{"formula": "anatase hafnium dioxide", "sg": "I4₁/amd", "case": "-2% (001) biaxial strain", "xc": "GGA-PBE", "cell volume per atom [Å^3/atom]": 13.9, "experiment": "unstrained HfO2 (P21/c): volume 11.53 Å³/atom (diffraction)"}
{"formula": "ordered Ge₀.₂₅Si₀.₇₅C", "sg": "Pmm2", "case": "under 2 GPa", "xc": "rev-vdW-DF2", "near-Fermi-level density of states (DOS, window half-width ≈ 0.2 eV) [states/eV per atom]": 0.185}
{"formula": "ScGaN2", "sg": "R-3m", "xc": "PBE0", "computed direct gap Eg,dir [eV]": 3.155}
{"formula": "vacancy-ordered double perovskite cesium titanium(IV) chloride", "case": "under 2 GPa", "xc": "GGA-PBE", "computed direct gap Eg,dir [eV]": 2.242}
{"formula": "ordered Ge₀.₁₂₅Si₀.₈₇₅", "sg": "P4̄3m", "case": "under uniaxial strain of +2% in the [111] direction, other dimensions fixed", "xc": "HSE06@PBE", "computed E_gap [eV]": 0.92}
{"formula": "Cu₃Sn", "sg": "Pmmn", "case": "+1.6% (001) biaxial strain", "xc": "GGA-PBE", "cell volume per atom [Å^3/atom]": 14.8, "experiment": "unstrained Cu3Sn (Pmmn): volume 14.05 Å³/atom (diffraction)"}
{"formula": "In2Ag4Cl5Br", "sg": "P3m1", "xc": "PET-OMAD-S (machine-learned potential)", "E_form [eV/atom]": -0.47}
{"formula": "Sr4RuIrO8", "sg": "C2/m", "case": "-3% biaxial strain in the (010) plane", "xc": "GGA-PBEsol", "longest Ru–X distance (X = first-shell neighbor) [Å]": 2.015, "perpendicular strain ε⊥ along the (010) normal [%]": 2.584}